First-principles data

With r2SCAN, we obtain for PdRh in I41/amd, no. 141 a lowest optical phonon at the zone centre (negative if imaginary) of 151.2 cm⁻¹. With r2SCAN, we obtain for LiSSeY in R3m, no. 160 a density of 3.964 g/cm³, a mean distance to the nearest neighbour of 2.758 Å, a lattice constant a of 3.981 Å, a lattice constant c of 18.94 Å and a mean distance from the Li site to its 6 nearest neighbours of 2.783 Å. With PBEsol+D3, we obtain for BrF3I4 in Imm2, no. 44 a shear modulus (Hill average) of 7.01 GPa, a Young's modulus (Hill average) of 18.99 GPa, a highest zone-centre vibration of the computed cell of 403.8 cm⁻¹, a Poisson's ratio (Hill average) of 0.355, a longitudinal speed of sound in a polycrystal of 2.467 km/s and a transverse speed of sound in a polycrystal of 1.169 km/s. Calculations on HfSe2TaTe2 in P2/m, no. 10 with HSE06+D3(BJ) (remark: without LO-TO splitting) yield a top optical phonon of 242 cm-1. Calculations on RhPt2Al2 in C2/m with r2SCAN yield a volume of 15.0 Å³/atom. Calculations on ordered Rb1.5K0.5S in P-4m2, no. 115 with PBEsol (remark: without LO-TO splitting) yield a top optical phonon of 181 cm-1. Calculations on D03 Fe3Ga (strained +6.75% in shear between [001] and [110]) with TM yield a computed band gap of 0.00 eV. Calculations on Fe3Ge in Fm-3m, no. 225 ([111] axis strained uniaxially by -2.4%) with r2SCAN yield a volume of 11.8 Å³/atom. Experimentally, unstrained Fe3Ge (P63/mmc) has a volume of 12.21 Å³/atom (diffraction).